[DFT-r2SCAN] orthorhombic Y₂PbSnGe₂ in Pmmn: shear modulus = 24 GPa, Young's modulus = 65 GPa
[DFT-r2SCAN] hexagonal AcB₆ in P-6m2: shear modulus = 65 GPa, Young's modulus = 165 GPa
[DFT-r2SCAN] trigonal Hf₃InGaB₃ in P321: density = 10.58 g/cm³, energy above competing phases = 70 meV/atom, cohesive energy = 6.10 eV/atom, states at Fermi level = 0.25 per eV per atom
[DFT-r2SCAN] monoclinic Li₄Sc₃Zr₇Ir₈Cu₃Sn₆Sb₄ in Pm: bulk modulus = 137 GPa
[DFT-r2SCAN] hexagonal ScTiN₂(10-12) surface in P6₃/mmc: work function = 3.98 eV
[r2SCAN+rVV10] tetragonal LiAg₂SbS₄ in I-4: density = 4.29 g/cm³, energy above competing phases = 22 meV/atom, cohesive energy = 3.32 eV/atom
[RPA on RPBE's orbitals, for r2SCAN's lowest face] trigonal dihafnium nitride (Hf₂N) in P-3m1: surface energy by the RPA = 1.95 J/m²
[DFT-r2SCAN] cubic TlPaO₃ in Fd-3m: volume = 19.0 Å³ per atom
[r2SCAN+rVV10] orthorhombic Er₂RhSi₃ in C222₁: volume = 18.6 Å³ per atom; vs measured: Er2RhSi3 (P-62c): volume = 18.24 Å³/atom (diffraction)
[DFT-r2SCAN] Ti2GaSi3 in Pmma: magnetic moment = 0.00 μB per atom
[r2SCAN+rVV10, without spin-orbit coupling, at 300 K] Mg2ZnBeTe4 in Pc: density-of-states mass of the electrons = 0.93 mₑ, density-of-states mass of the holes = 1.67 mₑ
[DFT-r2SCAN] orthorhombic calcium zirconium oxide in Pnma, neutral O vacancy, under oxygen-rich conditions: formation energy = 7.15 eV
[DFT-HSE06] tetragonal Cs₂Li₂Ba₂MgF₁₀ in I4/mmm: calculated band gap = 7.68 eV
[DFT (LDA)] trigonal Hf₂Cd₂N in P-3m1: shear modulus = 72 GPa, Young's modulus = 183 GPa
[DFT-PBEsol] tetragonal MnRh₂ZnSb in P4/nmm: largest atomic moment = 3.62 μB, magnetisation = 0.00 T, size of the spin polarisation at Fermi level = 0.00 %, lead of parallel spins over the best other order = -37 meV per magnetic atom
[DFT-r2SCAN] orthorhombic potassium trithiostannate (K₂SnS₃) in Pnma: magnetic moment = 0.00 μB per atom
[DFT-r2SCAN] cubic CsBa₂AlO₄ in P2₁3: volume = 18.9 Å³ per atom
[rev-vdW-DF2] BiMg2ZnTe5 in P3m1: formation energy = -0.43 eV per atom
[DFT-r2SCAN] hexagonal BaSiC₃(0001) surface in P6/mmm: surface energy = 0.41 J/m²
[DFT (LDA)] tetragonal ScTiPd₂Sn₂(001) surface in P-4m2: surface energy = 1.62 J/m²
[DFT-r2SCAN] triclinic Cu₂ZnSnSeS₃ in P1: calculated least direct gap = 0.37 eV
[r2SCAN+rVV10] tetragonal NaMg₂GaTe₄ in I-42m: formation energy = -0.84 eV per atom
[DFT-r2SCAN] InGa3N4 in I-42m: volume = 12.4 Å³ per atom
[DFT-r2SCAN] hexagonal Ta₂CP(10-11) surface in P6₃/mmc: surface energy = 2.19 J/m²
[DFT-r2SCAN] Zr3SiO8 in I-42m: density = 5.53 g/cm³, energy above competing phases = 47 meV/atom, cohesive energy = 7.24 eV/atom
[r2SCAN+rVV10] monoclinic Cd₇Sb₂Te₄(106) surface in C2/c: surface energy = 0.39 J/m²
[DFT-r2SCAN] monoclinic SrCaLaCu₂ZnSi₃ in C2/m: volume = 21.6 Å³ per atom
[DFT-r2SCAN] hexagonal RbSc₁₅O₄ in P-6m2: density = 3.43 g/cm³, cohesive energy = 4.84 eV/atom, states at Fermi level = 0.513 per eV per atom
[r2SCAN0] tetragonal Ca₁₅ZnO₁₆ in I4₁/amd: calculated band gap = 6.21 eV
[DFT-r2SCAN] rhombohedral La₇YZr₆N₁₄(2-1-13) surface in R-3: surface energy = 1.24 J/m²
[DFT-HSE06] tetragonal Lu₂UHfO₈ in I-4: calculated band gap = 3.69 eV
[RPBE] hexagonal La₅Bi₃(0001) surface in P6₃/mcm (remark: on (0001), next to La): barrier to splitting adsorbed N2 in RPBE = 0.55 eV